First-principles data

Task: estimate the WC result for monoclinic calcium niobium oxide (Ca$_5$NbO$_6$) (space group No. 12) (+2.4% [100] uniaxial strain, lateral dimensions fixed).
Answer: calculated E$_g$ 0.00 eV

Q: What does DFT (r2SCAN) give for tetragonal aluminum hafnium nitride (AlHf$_4$N$_4$) (space group No. 87)?
A: The DOS near E$_F$ (about ±0.2 eV) is 0.417 states/eV per atom.

Q: What does PET-MAD-S 1.6 (machine-learned potential) give for tetragonal cesium rubidium strontium phosphide (CsRbSr$_2$P$_2$) (space group No. 99)?
A: The compression modulus is 20 GPa.

Q: What does TPSS give for tetragonal Ga$_2$At$_3$ (space group No. 141) (+1.5% (110) biaxial strain, out-of-plane dimension fixed) (remark: doubtful)?
A: The DOS near E$_F$ (about ±0.2 eV) is 0.149 states/eV per atom.

Task: estimate the PET-OMAD-S (machine-learned potential) result for hexagonal titanium platinum silicide (TiPtSi) (space group No. 186).
Answer: ΔH$_f$ -0.97 eV per atom

Q: What does MS-PBEl give for cubic Sc-Pd-Cu-Sn compound ScPdCuSn (space group No. 216)?
A: The DOS near E$_F$ (about ±0.2 eV) is 0.353 states/eV per atom and the Fermi-surface average of v$_F$ is 5.716 10⁵ m/s.

Q: What does r2SCAN+SOC give for rhombohedral zinc tin arsenide (ZnSnAs$_2$) (space group No. 160)?
A: The average volume per atom is 25.3 A^3/atom.
As measured, ZnSnAs2 (I-42d) has a volume of 25.04 Å³/atom (diffraction).

Task: estimate the SCAN+rVV10 result for orthorhombic gallium sulfide (Ga$_2$S$_3$) (space group No. 44) ((001) in-plane biaxial strain of +1%).
Answer: E$_{strain}$ 0.798 meV per atom and average in-plane stress (σ$_{xx}$ + σ$_{yy}$)/2 (tensile > 0) 0.585 GPa

Task: estimate the SevenNet-l3i5 (machine-learned potential) result for tetragonal lutetium zirconium tantalum oxide (LuZrTaO$_6$) (space group No. 102).
Answer: C$_{44}$ 77.74 GPa and Voigt-Reuss-Hill Poisson ratio ν$_{VRH}$ 0.310

Q: What does DFT (r2SCAN) give for tetragonal lead iron sulfide (PbFe$_2$S$_4$) (space group No. 87)?
A: The ΔH$_f$ is -0.54 eV per atom.

Task: estimate the DFT (PBEsol) result for PbMg3SeTe3 (space group Pmm2).
Answer: lowest Γ-point phonon frequency excluding acoustic modes (imaginary reported as negative) 27.99 1/cm, average high-frequency dielectric constant 6.402 and static refractive index n(0) averaged over directions 2.530

Task: estimate the DFT (r2SCAN) result for tetragonal Mg-Pt-Pd compound Mg$_2$PtPd (space group No. 123).
Answer: calculated E$_g$ 0.00 eV